Computed values

Compound & Space group & Case & Functional & Remark & Result & expt. \\
\hline
intermetallic LiSr₄Mg & I422 & -1.5% biaxial strain in the (100) plane & DFT-PBEsol & - & volume per atom 42.1 Å^3/atom & - \\
Cs₂ScInI₆ (cesium scandium indium iodide) & Fm3̄m & - & PET-MAD-S 1.6 (machine-learned potential) & - & ΔE_f -1.56 eV per atom & - \\
intermetallic Ca₂NdIn & Fm3̄m & - & DFT-PBE & - & magnetic moment 1.15 μ_B/atom & - \\
alpha-Hf & - & - & optB88-vdW & - & DOS near E_F (about ±0.2 eV) 0.817 states/eV per atom & - \\
Pb₂TiRuO₆ (lead titanium ruthenium oxide) & I4/m & +1.6% uniaxial strain along [001] & DFT-r2SCAN & - & DOS near E_F (about ±0.2 eV) 0.243 states/eV per atom; spin polarisation in the vicinity of the Fermi level -100 %; maximum local spin moment 1.106 μB; energy difference ΔE with respect to the unstrained lattice 1.954 meV per atom; longitudinal stress in uniaxial tension (+) or compression (−) 3.221 GPa & - \\
TaMo₂ReS₈ (tantalum molybdenum rhenium sulfide) & Pmm2 & -1% biaxial strain in the (010) plane & PET-OMAD-S+D3(BJ) (machine-learned potential) & - & volume per atom 16.2 Å^3/atom & - \\
ZrTiSi₂ (zirconium titanium silicide) & Pmmm & - & DFT-PBE & - & volume per atom 16.4 Å^3/atom & - \\
Ta₂NbN₃ (tantalum niobium nitride) & P6̄2m & - & DFT-PBEsol & - & unit-cell edge length a 5.183 Å; unit-cell edge length c 2.890 Å; theoretical density 12.27 g cm⁻³; average nearest-neighbor distance 2.082 Å; shortest center-to-vertex distance in the Ta coordination polyhedron 2.150 Å; maximum first-shell bond length around tantalum 2.150 Å & - \\
Co3 Ge2 Si1 Ti3 & P6̄2m & +1% biaxial strain in the (0001) plane & PW91 & - & spin polarisation in the vicinity of the Fermi level 12.43 %; maximum local spin moment 0.309 μB & - \\
L11 CoPt & R3̄m & spins ferromagnetic & DFT-PBE & - & magnetic moment 1.06 μ_B/atom & CoPt (tetragonal, P4/mmm): saturation moment per atom 1.18 μB (low temperature) \\
TiW3Si8 & Immm & - & DFT-r2SCAN & - & calculated band-gap energy 0.00 eV & - \\
Lu4 O1 Sb2 & I4/mmm & - & MACE-MPA-0 (machine-learned potential) & doubtful: it relaxed to a cell whose proportions differ from the given one's by over 8% & ΔE_f -1.36 eV per atom & - \\
Ge5 Si1 & Imm2 & -2% uniaxial strain along [100] & DFT (LDA) & without LO-TO splitting & top zone-centre optical mode 402 cm^-1 & - \\
AuAg2Sn3 & Fmm2 & -2% uniaxial strain along [100] & PBE+D3(BJ) & - & calculated band-gap energy 0.00 eV & - \\
Ga₂AlAs₃ (gallium aluminum arsenide) & P3m1 & - & DFT-PBE & - & calculated band-gap energy 0.52 eV & - \\
sigma-phase Ta₂Al & - & +1% uniaxial strain along [110], other dimensions held & EAM (force field) & - & energy difference ΔE with respect to the unstrained lattice 1.235 meV per atom; longitudinal stress in uniaxial tension (+) or compression (−) 2.152 GPa & - \\
KBiZr2O6 & I-42m & - & DFT-r2SCAN & - & theoretical density 6.360 g cm⁻³; average nearest-neighbor distance 2.198 Å; unit-cell edge length a 5.723 Å; average nearest-neighbor distance at the 6-coordinate Zr site 2.102 Å & - \\
C1 N2 Ta2 V1 & P3m1 & - & DFT-PBE & - & calculated band-gap energy 0.00 eV & - \\
Cl4 Ge1 Sr1 & P4/nmm & - & GLLB-SC & - & calculated E_g (direct) 4.883 eV & - \\
HfZrSnS₆ (hafnium zirconium tin sulfide) & P3m1 & - & rev-vdW-DF2 & - & directionally averaged hole effective mass (harmonic mean) 0.666 m0 & - \\
P1 Pt6 Sb1 & I4mm & - & DFT-PBEsol & doubtful: it includes the strain energy of another functional's geometry & ΔE_f -0.11 eV per atom & - \\
Ge1 S1 Se1 & C2 & C2 order & RPBE & doubtful: it includes the strain energy of another functional's geometry & ΔE_f -0.22 eV per atom & - \\
hcp Co & P6₃/mmc & - & AM05 & - & DOS near E_F (about ±0.2 eV) 0.851 states/eV per atom; spin polarisation in the vicinity of the Fermi level -62.40 %; Hill shear modulus 123.1 GPa; modulus of elasticity (Hill average) 316.4 GPa; C11 416.3 GPa; C12 192.1 GPa & shear modulus 79 GPa, Young's modulus 215 GPa (α (hexagonal), 293 K), C11 307 GPa (hcp), C12 165 GPa (hcp, single crystal, 298 K, adiabatic) \\
InGaN2 & P3m1 & +2% biaxial strain in the (10-10) plane & optB88-vdW & - & energy difference ΔE with respect to the unstrained lattice 9.439 meV per atom; average in-plane stress (tensile positive) 5.081 GPa & - \\
S1 Se1 W1 & - & two-dimensional crystal & DFT-PBE & doubtful & work function φ 4.32 eV & - \\
Cd1 S1 Sn1 Te1 & Amm2 & on the lattice of PbSnSTe & rev-vdW-DF2 & - & average nearest-neighbor distance 2.771 Å; average distance from the Cd site to its first coordination shell 2.515 Å & - \\
14H-SiC & - & +3% biaxial strain in the (10-10) plane & DFT-PBEsol & - & volume per atom 10.9 Å^3/atom & unstrained SiC (P3m1): volume 10.35 Å³/atom (diffraction) \\
In2TeSe & - & sheet, +2% uniaxial strain in its plane, at right angles to a shortest lattice vector & DFT-r2SCAN & - & energy difference ΔE with respect to the unstrained lattice 2.253 meV per atom; in-plane uniaxial stress (+ tensile, − compressive) 0.941 N/m & - \\
Pb₂AlNbO₆ (lead aluminum niobium oxide) & P4/mmm & on the lattice of Pb2SbNbO6 & DFT-PBEsol & - & average nearest-neighbor distance 2.183 Å; average nearest-neighbor distance at the 6-coordinate Al site 2.068 Å & - \\
InSb-IV & Cmcm & - & DFT-PBEsol & - & volume per atom 27.0 Å^3/atom & InSb (F-43m): volume 33.85 Å³/atom (diffraction) \\
Al4 S2 Se1 Te1 & - & two-dimensional crystal & DFT-r2SCAN & doubtful & conduction-band effective mass 0.46 m0 & - \\
zinc-blende GaAs & F-43m & -1% biaxial strain in the (001) plane & rev-vdW-DF2 & - & energy difference ΔE with respect to the unstrained lattice 1.639 meV per atom; average in-plane stress (tensile positive) -1.122 GPa & - \\